PtMoSe2Te2 (P-6m2)
functional: DFT (LDA)
calculated energy band gap: 0.00 eV

ordered Hf0.5Zr0.5Se2 (P-4m2, #115), under 3 GPa
functional: HSE06@PBE
calculated energy band gap: 0.78 eV

Pt3Pd4NiSi8 (Pm)
functional: DFT (r2SCAN)
calculated energy band gap: 0.00 eV

Ag3NbO4 (C2/c, #15)
functional: hybrid DFT (HSE06)
calculated energy band gap: 2.28 eV

KLaTi2O6 (Amm2, #38)
functional: DFT-PBE
calculated energy band gap: 2.11 eV

MnCoPt3Pd3 (P-4m2, #115), ε_[001] = -3.6%, uniaxial
functional: DFT-PBE
calculated energy band gap: 0.00 eV

Ruddlesden–Popper Li2SrNb2O7 (I4/mmm, #139), +3% biaxial strain parallel to (001), zero out-of-plane strain
functional: DFT-PBEsol
calculated energy band gap: 1.51 eV

ordered Si0.5Ge0.5 (P-6m2, #187)
functional: GW (G₀W₀@PBEsol)
calculated energy band gap: 0.61 eV
experimental value: Si0.5Ge0.5 (alloy, amorphous): optical gap = 1.45 eV (film, hydrogenated a-Si,Ge:H, about 50 at.% Ge, glow discharge, Tauc plot)

ordered Ga3.5Al0.5N3Sb (Pm, #6)
functional: DFT-PBEsol
calculated energy band gap: 0.00 eV

SnSi4C5 (P3m1)
functional: B3LYP
calculated energy band gap: 2.13 eV

La3AgSiS7 (P63), -0.5% biaxial strain in the (0001) plane
functional: hybrid DFT (HSE06)
calculated energy band gap: 2.96 eV

Al2NP (P3m1, #156), -4.5% biaxial strain parallel to (0001), zero out-of-plane strain
functional: DFT (r2SCAN)
calculated energy band gap: 0.00 eV

CrTi6C4Al (P-6m2, #187), +1% biaxial strain parallel to (0001), zero out-of-plane strain
functional: DFT-PBEsol
calculated energy band gap: 0.00 eV

ordered Ge0.2Si0.8 (R3m, #160), ε_[11-20] = -1.5%, uniaxial
functional: DFT-PBE
calculated energy band gap: 0.45 eV
experimental value: Ge0.2Si0.8 (alloy, amorphous): optical gap = 1.62 eV (film, hydrogenated (a-Si1-xGex:H), glow discharge)

Ge13Si (R3m, #160), +3% biaxial strain parallel to (10-10), zero out-of-plane strain
functional: DFT (r2SCAN)
calculated energy band gap: 0.00 eV

ordered CdSe0.5Te0.5 (P3m1, #156), -1.5% isotropic strain within the (0001) plane
functional: hybrid DFT (HSE06)
calculated energy band gap: 1.00 eV

ordered W0.5Mo0.5O3 (P2_1, #4)
functional: DFT-PBEsol
calculated energy band gap: 1.31 eV

ScGaO3 (R32), +2.4% biaxial strain in the (0001) plane
functional: B3LYP+D3(BJ)
calculated energy band gap: 5.21 eV

NaPdPSe4 (I4/mcm, #140), -1.5% biaxial strain parallel to (100), zero out-of-plane strain
functional: PBE0@PBE
calculated energy band gap: 2.23 eV

ordered Cs0.5Rb0.5Br (P4/mmm, #123), at the lattice parameters of CsRbCl2
functional: AM05
calculated energy band gap: 4.48 eV

ordered RbCaCl2.5Br0.5 (Cmmm, #65)
functional: PBE0@PBE
calculated energy band gap: 6.74 eV

PbSn3O4, 2D form, uniaxial strain ε_xx = +1.2%, x ∥ shortest lattice vector
functional: HSE06@PBE
calculated energy band gap: 3.32 eV

Na2PbSn (P63/mmc)
functional: DFT (r2SCAN)
calculated energy band gap: 0.00 eV

ordered AlSb0.25As0.75 (P-43m, #215), at the lattice parameters of Ga4SbAs3
functional: DFT-PBE
calculated energy band gap: 0.73 eV

ordered Ga0.5Al0.5As0.5Sb0.5 (R3m, #160)
functional: DFT-PBEsol
calculated energy band gap: 0.43 eV

Ga3AlN4 (P3m1), +1% biaxial strain in the (0001) plane, other dimensions held
functional: GLLB-SC
calculated energy band gap: 3.89 eV
experimental value: Ga3AlN4 (alloy, P63mc): band gap = 3.95 eV (film, 106 nm, 300 K, spectroscopic ellipsometry)

BaPbTi2O6 (Amm2, #38), uniaxial ε_[001] = +1.6%, ε_⊥ = 0
functional: DFT-PBEsol
calculated energy band gap: 2.33 eV

CdInGe (F-43m, #216)
functional: DFT (LDA)
calculated energy band gap: 0.00 eV

In2GeSiO7 (Cm)
functional: DFT-PBEsol
calculated energy band gap: 2.46 eV

Pt3Te2, 2D form, -2% equibiaxial in-plane strain
functional: revPBE
calculated energy band gap: 0.00 eV

Cd4SSe2Te (Pm), -2% biaxial strain in the (001) plane
functional: HSE06@PBE
calculated energy band gap: 0.96 eV

Cr2TeO6 (P42/mnm), +1.5% biaxial strain in the (001) plane
functional: DFT-PBE
remark: not the ground state
calculated energy band gap: 0.00 eV